| Formula | Space group | System | Theory | Remark | Result | measured |
|---|---|---|---|---|---|---|
| Mg2Zr2PdPtIn2 | P-4m2 | - | GGA-PBEsol | - | reflectance at 589 nm 46.90 %; refractive index at 589 nm 2.843; extinction coefficient at 589 nm 2.578; refractive index at 193 nm 1.315; extinction coefficient at 193 nm 2.458 | - |
| indium gallium aluminum telluride (InGaAlTe₄) | #82 | - | GGA-PBEsol | - | theoretical band gap 0.00 eV | - |
| CsSbTe2 | R3m | - | PET-OMat-S (machine-learned potential) | - | elastic constant C44 13.67 GPa; Poisson's ratio (Hill average) 0.286; longitudinal speed of sound in a polycrystal 2.675 km/s; transverse speed of sound in a polycrystal 1.465 km/s; elastic Debye temperature 141.4 K | - |
| Y2MnPt4As3 | P-4m2 | - | GGA-PBEsol | - | density 11.38 g/cm³; mean distance to the nearest neighbour 2.580 Å; lattice constant a 4.079 Å; lattice constant c 10.86 Å; mean distance from the Pt site to its first shell of neighbours 2.528 Å | - |
| Rb-Mn-Bi compound RbMnBi | #129 | - | rev-vdW-DF2 | - | largest spin moment on one atom 3.892 μB; orbital moment of the most magnetic element 0.114 μB | ordered moment 4.24 μB (powder, for Mn, 4.2 K, neutron diffraction) |
| hafnium nitride (Hf₄N₃) | #166 | +1.5% equibiaxial strain in (0001) | WC | - | density of states within about 0.2 eV of the Fermi level 0.377 states/eV per atom | - |
| C2H4N4 | P21/c | - | rVV10 | - | hole mass (harmonic mean over directions) 5.138 m_e | - |
| SnCN₂ | #166 | same cell size and shape as ZnCN₂ | r²SCAN | - | mean distance to the nearest neighbour 1.464 Å; mean distance from the Sn site to its 6 nearest neighbours 2.175 Å | - |
| hafnium tin platinum telluride (HfSnPtTe₆) | #156 | P = 3 GPa | r²SCAN+D3(BJ) | - | volume 27.3 Å³/atom | - |
| Sr₂SI₂ | #164 | - | r²SCAN+D3(BJ) | - | formation energy -2.30 eV/atom | - |
| HfSeH₂ | #160 | - | MACE-MPA-0 (machine-learned potential) | - | formation energy -0.81 eV/atom | - |
| Co₂OS | #122 | - | GGA-PBEsol | not the ground state; doubtful | volume 11.9 Å³/atom | - |
| strontium aluminum sulfide (SrAl₂S₄) | #97 | - | r²SCAN | - | hole mass (harmonic mean over directions) 1.381 m_e | - |
| NiIr2Se4 | C2/m | -0.8% uniaxial strain along [001] | PET-OMat-S (machine-learned potential) | - | volume 18.7 Å³/atom | - |
| TiMo₂Si₃C₆ | #156 | - | r²SCAN | - | formation energy -0.05 eV/atom | - |
| SnZrO3 | Amm2 | - | HSE06+BSE | - | refractive index at 589 nm with excitons 2.609 | - |
| La₂Hf₂SiO₉ | #12 | - | HSE | - | theoretical band gap 5.83 eV | - |
| Sc3HfCd4 | P4/mmm | - | vdW-DF | - | density of states within about 0.2 eV of the Fermi level 1.129 states/eV per atom | - |
| W-Ir-Co compound W₂Ir₃Co₃ | #187 | -0.75% equibiaxial strain in (112̄0) | GGA-PBEsol | - | volume 12.9 Å³/atom | - |
| Li₂SiSeO₆ | #146 | same cell size and shape as Li₂SiTeO₆ | MS2 | - | hole mass (harmonic mean over directions) 2.846 m_e | - |
| cadmium zirconium nitride (CdZrN₂) | #156 | - | PET-MAD-S 1.6 (machine-learned potential) | - | bulk modulus 166 GPa | - |
| sodium selenide (Na₂Se) | #224 | - | M11 | - | theoretical smallest direct gap 6.537 eV | - |
| Cd2Zn2TeS3 | Cm | - | GGA-PBEsol | - | volume 23.9 Å³/atom | - |
| Ni-Au-Ga compound Ni₃Au₂Ga₂ | #12 | same cell size and shape as Pd₃Au₂Ga₂ | PET-OMat-S (machine-learned potential) | - | bulk modulus 50 GPa | - |
| PdO2F | C2221 | -3% biaxial strain in the (010) plane | HSE | - | theoretical band gap 0.00 eV | - |
| ilmenite-type MgSiO₃ | - | +1.5% equibiaxial strain in (112̄0) | r²SCAN | - | volume 8.9 Å³/atom | unstrained MgSiO3 (R-3): volume 8.75 Å³/atom (diffraction) |
| HfMn4Zn | F-43m | - | SOGGA | - | formation energy -0.11 eV/atom | - |
| Co-Ni-Pt-Al compound CoNi₂Pt₃Al₆ | #6 | - | GGA-PBEsol | - | density of states within about 0.4 eV of the Fermi level 0.460 states/eV per atom | - |
| Mo₆MnFeAl₄C₄ | #8 | +2.4% [010] uniaxial strain, lateral dimensions fixed | HSE | - | density of states within about 0.4 eV of the Fermi level 0.348 states/eV per atom; spin polarisation near the Fermi level -7.37 %; largest spin moment on one atom 2.712 μB | - |
| ordered PbGe₀.₇₅Sn₀.₂₅ | #38 | P = 1 GPa | DFT-LDA | - | density of states within about 0.2 eV of the Fermi level 0.229 states/eV per atom | - |
| ScGeBiTe₄ | - | 2D slab, biaxial strain ε∥ = +0.75% | DFT-LDA | - | theoretical band gap 0.87 eV | - |
| barium uranium chromium oxide (Ba₂UCrO₆) | #123 | P4/mmm ordered phase, 33% dissimilar pairs | M06-SX | - | net magnetic moment 0.40 μB/atom | - |